Na2CdCl4 (No. 65), in the Na2CdBr4 lattice by TASK → calculated band gap 5.8 eV
InAlBAs3 (No. 31) by HSE06 hybrid DFT → calculated band gap 1.0 eV
Sr3MgGe2 (No. 224) by DFT-LDA → calculated band gap 0.0 eV
Ge4AsP3 (No. 107), 6 GPa by HSEsol → calculated band gap 0.0 eV
yavapaiite-type BaGeP2O8 (No. 12) by mBJ → calculated band gap 6.6 eV
ScPt2Ag (No. 123), in the ScPt2Zn lattice by r2SCAN meta-GGA → calculated band gap 0.0 eV
Al3N2Sb (No. 156), in the Al3N2As lattice by HSE06 hybrid DFT → calculated band gap 0.0 eV
MgCd2Zn2Te5 (R3m) by DD-PBE0 → calculated band gap 1.6 eV
CdZn3O4 (P3m1) by DFT (PBEsol) (remark: doubtful: the gap is so narrow that the bands may be crossed or inverted) → calculated band gap 0.1 eV [measured: CdZn3O4 (alloy, P63mc): band gap 2.46 eV (film, near-band-edge luminescence)]
Hf2GeN4 (P-3m1) by DFT (PBEsol) → calculated band gap 0.5 eV
Al4Se3S3 (No. 8), uniaxial [001] strain of +1%, laterally clamped by HSE06+D3(BJ) → calculated band gap 2.2 eV
K2SICl3Br2 (No. 42) by DD-r2SCANH → calculated band gap 2.8 eV
HfNb2Au9 (P-3m1), on the lattice of Nb2VAu9 by r2SCAN+D3(BJ)-ATM → calculated band gap 0.0 eV
V4CoAg (No. 123) by DFT (PBEsol) → calculated band gap 0.0 eV
Co3Zn (No. 187) by HSE06 hybrid DFT → calculated band gap 0.0 eV
Ga3PAsSb (No. 21) by CAM-B3LYP → calculated band gap 3.3 eV
CrCo3Ni (No. 8) by PBEsol+DMFT → calculated band gap 0.0 eV
Au3Sn2Pb (No. 155) by r2SCAN+rVV10 → calculated band gap 0.0 eV
LaPdGaZn (No. 160) by HSE06 hybrid DFT → calculated band gap 0.0 eV
K2Li2HfSe4 (C2/m) by HSE06 hybrid DFT → calculated band gap 1.9 eV
CaAg2 (No. 74), +3% (010) biaxial strain by HSE06 hybrid DFT → calculated band gap 0.0 eV
Ag7In (Fm-3m) by LDA (VWN) → calculated band gap 0.0 eV
Ga2SeTe2 (No. 166) by r2SCAN+rVV10 (remark: doubtful: it relaxed to a cell whose proportions differ from the given one's by over 8%) → calculated band gap 0.0 eV [measured: Ga2SeTe2 (defect zincblende with ordered vacancy planes, F-43m): band gap 1.22 eV (optical transmission and reflectance)]
Rb2BaThSe4 (No. 10) by HISS → calculated band gap 3.0 eV
TaCr2Mn (No. 216), +2.4% (111) biaxial strain by r2SCAN meta-GGA → calculated band gap 0.0 eV
tetrachlorostannane (No. 215) by HSE06+D3 → calculated band gap 4.8 eV
moly disilicide (No. 63) by PBEsol+DMFT → calculated band gap 0.0 eV
Al2AsSb (No. 115), -1.2% (001) biaxial strain by SCAN+rVV10 → calculated band gap 0.9 eV
WCu3 (P63/mmc), on the lattice of WIr3 by vdW-DF2 → calculated band gap 0.0 eV
BaSrPtGa (R3m) by OFR2 → calculated band gap 0.0 eV
Pb2Ca2IBr7 (No. 8) by r2SCAN+D3(BJ) → calculated band gap 3.4 eV
Sr5EuMg2Ag4 (No. 139) by HSE06 hybrid DFT → calculated band gap 0.0 eV